- CsZnBiF6 (P312): GGA-PBEsol V/N 20.8 Å³ per atom
- Mo2Si3C5 (R3m), under biaxial strain of -1% in the (0001) plane: SOGGA V/N 11.0 Å³ per atom
- CsRb3C4N4 (Fmm2): r²SCAN V/N 27.5 Å³ per atom
- In4SbAsBi2 (I-4): MACE-MPA-0 (machine-learned potential) V/N 36.1 Å³ per atom
- Zn2STe (P-4m2), uniaxial strain ε = +1.6% along [001]: PET-OMAD-S+D3(BJ) (machine-learned potential) V/N 22.7 Å³ per atom
- CaIrO3-type magnesium metagermanate, uniaxial strain ε = +1.5% along [010]: rigid-ion Morse (force field) V/N 9.5 Å³ per atom; vs measured: unstrained MgGeO3 (C2/c): volume 10.88 Å³/atom (293 K, diffraction)
- CsTlO2 (R-3m): r2SCAN+D3(BJ)-ATM V/N 18.2 Å³ per atom
- La2RuCuC (P4/mmm): SevenNet-0 (machine-learned potential) V/N 21.9 Å³ per atom
- Ti2PdFeZn2In2 (P-4m2): GGA-PBEsol V/N 15.4 Å³ per atom
- Y2GaP (C2/m): GGA-PBEsol V/N 23.4 Å³ per atom
- In3GaSbPAs2 (Cm): HISS V/N 27.3 Å³ per atom
- KNaMg2P2 (P4mm): r²SCAN V/N 23.3 Å³ per atom
- In4AlN2As3 (R3m): HSE V/N 21.7 Å³ per atom
- La2CdCuSi2 (P-6m2): PET-OMat-S (machine-learned potential) V/N 23.3 Å³ per atom
- bismuth iron oxide (R-3c): r²SCAN V/N 12.0 Å³ per atom; vs measured: BiFeO3 (R3c): volume 12.40 Å³/atom (10 K, diffraction)
- ScAuS2 (R3m): AM05 V/N 19.9 Å³ per atom
- KBeP (P-6m2): HSEsol V/N 20.3 Å³ per atom
- Cu2CdSiS2Te2 (C2), -1% uniaxial strain along [001]: BEEF-vdW V/N 24.3 Å³ per atom
- TiRh2Zn (Fm-3m): rMS-RPBEl V/N 13.9 Å³ per atom
- Sr3InO (Pm-3m), under biaxial strain of -1% in the (001) plane: AM05 V/N 27.5 Å³ per atom
- Ga3NPSb (P3m1): HSEsol V/N 19.2 Å³ per atom
- Mg2CdZn3O6 (P3m1), +1.6% biaxial strain in the (10-10) plane: GGA-PBEsol V/N 10.3 Å³ per atom
- Ba2Zn4AlGaCd2 (Amm2): r2SCAN+rVV10 V/N 23.3 Å³ per atom
- Hg5SSeTe3 (R3m), +2% uniaxial strain along [0001]: SevenNet-l3i5 (machine-learned potential) V/N 34.1 Å³ per atom
- SnGeSi6 (P-42m), under biaxial strain of -2.4% in the (001) plane: GGA-PBEsol V/N 21.3 Å³ per atom
- VMnAl2 (Imm2): r²SCAN V/N 12.7 Å³ per atom
- Y10PN (P2/m): HSE V/N 29.3 Å³ per atom
- Mg2Hg2RhNi (C2): HSE V/N 19.5 Å³ per atom
- gallium(III) phosphate (I-4): HSE V/N 15.4 Å³ per atom; vs measured: GaPO4 (P3121): volume 12.60 Å³/atom (173 K, diffraction)
- Al4N2PAs (Pmm2): HSE V/N 15.2 Å³ per atom
- GaIn3PAs3 (Pmm2): HISS V/N 25.7 Å³ per atom
- Ti5Pd (P4/mmm): GGA-PBEsol V/N 16.2 Å³ per atom